First-principles data

formula & symmetry & case & observed & functional & remark & result \\
\hline
tetragonal CaIn$_{5}$Sn$_{2}$ & I4/mmm & - & - & PBE & - & formation energy -0.15 eV/atom \\
monoclinic ordered CrSe$_{0.5}$S$_{0.5}$ & C2 & - & - & r²SCAN & - & hole mass in the heaviest direction 2.31 mₑ; holes' distance to the next band at their edge 0.23 eV; electrons' least distance to the next band, among the states near their edge 0.41 eV; holes' least distance to the next band, among the states near their edge 0.06 eV \\
monoclinic NaBe$_{2}$(BO$_{3}$)F$_{2}$ & P2$_{1}$ & - & - & r²SCAN & - & density 2.51 g/cm³; energy above competing phases 15 meV/atom; cohesive energy 5.77 eV/atom \\
rhombohedral Li$_{2}$PtP & R3m & - & - & r²SCAN & - & plasma energy in r2SCAN 5.91 eV; resistivity at 300 K of a square wire 8 nm wide in r2SCAN 20.5 μΩ cm; phonon-limited resistivity at 77 K by Ziman's formula in r2SCAN 3.36 μΩ cm; rise of the phonon-limited resistivity with temperature at 300 K in r2SCAN 0.368 % per K; Drude lifetime of the electrons at 300 K in r2SCAN 7.1 fs; ratio of the highest to the lowest resistivity by direction 26.26 \\
Ta2Se3 & P21/m & - & - & r²SCAN & - & calculated band gap 0.00 eV \\
trigonal SrMgBiH & P3m1 & element: Sr & - & PBEsol, harmonic & - & lowest optical phonon at Γ (negative if imaginary) by PBEsol 82 cm⁻¹; highest phonon at Γ without the LO shift by PBEsol 980 cm⁻¹; lowest phonon among the waves that double the cell (negative if imaginary) by PBEsol 24 cm⁻¹; most imaginary phonon (negative, or 0 if there is none) by PBEsol 0 cm⁻¹; top of the phonon spectrum by PBEsol 1069 cm⁻¹; mean phonon frequency by PBEsol 274 cm⁻¹ \\
SrAsBr & P4mm & - & - & r2SCAN+rVV10 & - & calculated band gap 0.00 eV \\
RbYBr4 & Cmc21 & - & - & r²SCAN & - & calculated least direct gap 4.15 eV \\
hexagonal LiRaF$_{3}$ & P6$_{3}$/mmc & - & - & r²SCAN & - & electronic permittivity 2.54; lowest optical vibration at Γ 66 cm⁻¹; highest vibration at Γ, with the longitudinal shift 504 cm⁻¹ \\
YbIn3 & Pm-3m & - & - & r²SCAN & - & density 8.80 g/cm³; energy above competing phases -51 meV/atom; cohesive energy 2.79 eV/atom; states at Fermi level 0.40 per eV per atom \\
NaYS2 & R-3m & temperature: 300 & - & Boltzmann equation in PET-MAD, on a structure that the potential relaxed and DFT didn't & - & share of the lattice thermal conductivity that is tunnelling between modes at 300 K by the Boltzmann equation in a learned potential 2 %; share of the heat-carrying phonons' scattering that is by four-phonon collisions at 300 K by the Boltzmann equation in a learned potential 11 %; free path beyond which half of the heat is carried at 300 K by the Boltzmann equation in a learned potential 18.7 nm \\
N1 Sr3 Tl1 & Pm3̄m, #221 & - & - & r2SCAN, from the optical spectrum & - & plasma energy of the free electrons 1.97 eV \\
rhombohedral SrCu$_{2}$Al & R$\bar{3}$m & - & - & r²SCAN & - & volume 21.1 Å³/atom \\
Cs3CuPdS4 & Cmc21 & no spin & - & r²SCAN & - & density 4.12 g/cm³; cohesive energy 3.35 eV/atom \\
cubic NaThRuH$_{6}$ & F$\bar{4}$3m & - & - & PBEsol & - & density 6.73 g/cm³; states at Fermi level 0.24 per eV per atom \\
MgNiN & P-6m2 & - & - & r2SCAN+rVV10 & the magnetic order is undecided & largest atomic moment 0.71 μB; magnetisation 0.00 T; size of the spin polarisation at Fermi level 0.0 %; lead of parallel spins over the best other order -1 meV per magnetic atom \\
cubic KNaSiF$_{6}$ & F$\bar{4}$3m & - & - & r2SCAN, of the electrons alone, at long wavelengths & - & refractive index 1.340; birefringence 0.000 \\
hexagonal BaCuSi & P6$_{3}$/mmc & - & - & r2SCAN, from the optical spectrum & - & plasma energy of the free electrons 4.48 eV \\
trigonal In$_{2}$Ga$_{4}$O$_{9}$ & P$\bar{3}$c1 & - & - & r²SCAN & - & net magnetic moment 0.00 μB/atom \\
tetragonal CsNaO & P4/nmm & - & - & r2SCAN+rVV10 & - & formation energy -1.29 eV/atom \\
trigonal Ag$_{4}$PbSI$_{4}$ & P3m1 & - & - & PBE0 & - & volume 33.7 Å³/atom \\
rhombohedral NiCoTi$_{2}$O$_{6}$ & R3 & - & - & r2SCAN+U & - & density 5.02 g/cm³; energy above competing phases 1 meV/atom \\
orthorhombic Hg$_{3}$In$_{2}$Te$_{5}$Br$_{2}$ & Imm2 & - & - & r2SCAN with spin-orbit coupling & - & Rashba coefficient of the conduction edge in r2SCAN 1.14 eV Å; share of the conduction edge's spins on one axis in r2SCAN 94 %; overall share of the conduction edge's spins on one axis in r2SCAN 94 %; valley splitting of the valence edge in r2SCAN 0.000 meV \\
Li3BaHg2 & P6/mmm & - & - & r²SCAN & - & volume 24.9 Å³/atom \\
BaPd2P2 & I4/mmm & - & - & r²SCAN & - & share of sunlight that a flat surface absorbs 47 %; plasmonic quality −ε1/ε2 at 633 nm 0.03; reflectance at 633 nm 40 %; transmittance of daylight through a film 10 nm thick 56 %; contrast of the reflectance between polarisations at 633 nm 15 points \\
orthorhombic Ba$_{3}$WO$_{5}$Cl$_{2}$ & Amm2 & - & - & r2SCAN+rVV10 & - & net magnetic moment 0.00 μB/atom \\
monoclinic NaY(PO$_{4}$)F & C2/m & - & - & r²SCAN & - & formation energy -3.21 eV/atom \\
CaHg2 & P6/mmm & - & - & r2SCAN+rVV10 & - & density 9.95 g/cm³; energy above competing phases -38 meV/atom; cohesive energy 1.78 eV/atom; states at Fermi level 0.43 per eV per atom \\
LuSeI & Pmmn & - & - & r2SCAN+D4 & - & net magnetic moment 0.00 μB/atom \\
ScZr2C3 & P-3m1 & - & - & PBEsol, at 300 K with vibrations & - & volume at 300 K with vibrations by PBEsol 12.75 Å³ per atom \\
cubic LiSr$_{4}$B$_{3}$N$_{6}$ & Im$\bar{3}$m & - & volume = 14.80 Å³/atom (diffraction) & r²SCAN & - & volume 14.7 Å³/atom \\
monoclinic SrIrH$_{7}$ & P2$_{1}$/m & - & - & r2SCAN+rVV10 & - & scattering efficiency of the strongest Raman line between 1500 and 3000 cm⁻¹ 2201.3 10⁻⁹ per cm and steradian \\